First-principles data

Crystal & Space group & System & experimental value & Method & Remark & Result \\
\hline
TeAsBr & P3m1, #156 & - & - & PBEsol+D3(BJ) & - & formation energy -0.37 eV/atom \\
TaSe$_{5}$ & Cmcm, #63 & at 3 gigapascals & - & rVV10 & - & density of states within about 0.4 eV of the Fermi level 0.431 states/eV per atom \\
ZnMo$_{2}$C & R$\bar{3}$m, #166 & - & - & TM & - & computed band gap 0.00 eV \\
C10H22 & P-1 & at 1 GPa & C10H22 (P-1) at ambient pressure: volume 7.93 Å³/atom (150 K, diffraction) & rVV10 & - & volume 6.8 Å³/atom \\
In$_{2}$K$_{3}$Br$_{5}$ & I4/mmm, #139 & - & - & rSCAN & - & mean electron effective mass 0.36 m_e \\
HfSnTe4 (hafnium tin telluride) & #164 & - & - & r²SCAN+D3(BJ) & - & lattice constant a 4.041 Å; lattice constant c 27.05 Å; density 7.012 g/cm³; mean distance to the nearest neighbour 2.912 Å; shortest distance from Sn to its first shell of neighbours 2.930 Å; longest distance from Sn to its first shell of neighbours 2.933 Å \\
In$_{3}$PtZr$_{4}$ & P4/mmm, #123 & - & - & DFT (r2SCAN) & - & bulk modulus 109 GPa \\
POF & P2$_{1}$, #4 & - & - & rVV10 & - & mean electron effective mass 1.47 m_e \\
Al$_{4}$Pt$_{5}$PdCa$_{2}$ & Cmmm, #65 & - & - & HSEsol & - & computed band gap 0.00 eV \\
Na2HfF6 & P-31m & - & - & DFT (r2SCAN) & - & computed smallest direct gap 8.343 eV \\
In3Ga2As3Sb2 & I-4m2 & -2.4% uniaxial strain along [100], other dimensions held & - & DFT (PBEsol) & - & computed band gap 0.00 eV \\
1T-NbTe$_{2}$ & - & -2.4% uniaxial deformation along [11$\bar{2}$0], cell otherwise fixed & - & optB88-vdW & - & density of states within about 0.2 eV of the Fermi level 0.693 states/eV per atom; mean Fermi velocity 4.146 10⁵ m/s; energy relative to the unstrained cell 5.143 meV/atom; uniaxial stress, positive in tension -2.474 GPa \\
PdNb$_{2}$ & Fmmm, #69 & - & - & TM & - & density of states within about 0.2 eV of the Fermi level 0.719 states/eV per atom; mean Fermi velocity 4.840 10⁵ m/s \\
C$_{4}$H$_{2}$N$_{2}$O$_{4}$ & P2$_{1}$/c, #14 & at 6 gigapascals & C4H2N2O4 (P21/c) at ambient pressure: volume 10.12 Å³/atom (293 K, diffraction) & r²SCAN+D3(BJ) & - & volume 8.2 Å³/atom \\
CuAg$_{2}$F$_{4}$ & Cmce, #64 & (001)-plane biaxial strain: +0.5% & - & SevenNet-0 (machine-learned potential) & doubtful: it relaxed to a cell whose proportions differ from the given one's by over 8% & energy relative to the unstrained cell 0.082 meV/atom; mean in-plane stress, positive in tension 0.177 GPa \\
Tl2BiO5 & C2/c & - & - & DFT (r2SCAN) & - & computed band gap 0.00 eV \\